Crystal; Space group; System; Functional; Remark; Theoretical Eg [eV]; experiment
CdHg2Te3; Cmc21; -; HSE06; -; 0.48; -
trigonal Sr3Cu2Zn2As4; P-3m1; biaxial ε∥ = +2.4%, (0001) plane; HSE06; doubtful; 0.36; -
monoclinic CuGaTeS; Cc; biaxial ε∥ = +1%, (001) plane; B3PW91; -; 1.87; -
RhTeBr; P3m1; -; rev-vdW-DF2; -; 0.58; -
tetragonal CrFePt6; P4/mmm; -; v2-sregTM; -; 0.00; -
rhombohedral YGe3O6H3; R3m; keeping the ScGe3O6H3 lattice; B3LYP; -; 3.58; -
monoclinic Cu2CdSnSeTe3; Cm; uniaxial strain ∥ [100]: -3%; HSE06; -; 0.54; -
Sn3Ti2Se7Te3; P3m1; -; rev-vdW-DF2; -; 0.00; -
Pb3CdS4; R-3m; on the lattice of Pb3CdSe4; PBE0; -; 1.88; -
tetragonal V8Zn; I4/mmm; -; r2SCAN; -; 0.00; -
Sc2Mn3Fe; P63/mmc; -; PBEsol; -; 0.00; -
orthorhombic Sr2CaSe3; Cmcm; +1.12% [001]/[010] shear strain; HSEsol; -; 2.52; -
rhombohedral WZnO2; R-3m; -; mBEEF; -; 0.00; -
orthorhombic Ag3AlF8; C222; -; PBEsol; -; 0.00; -
post-perovskite MgGeO3; Cmcm; -; RS-DDH; -; 5.52; MgGeO3 (Pbca): optical gap = 5.68 eV (polycrystal, 295 K, diffuse reflectance)
orthorhombic CoNiInSb; Pmma; biaxial ε∥ = +3%, (100) plane; LDA; -; 0.00; -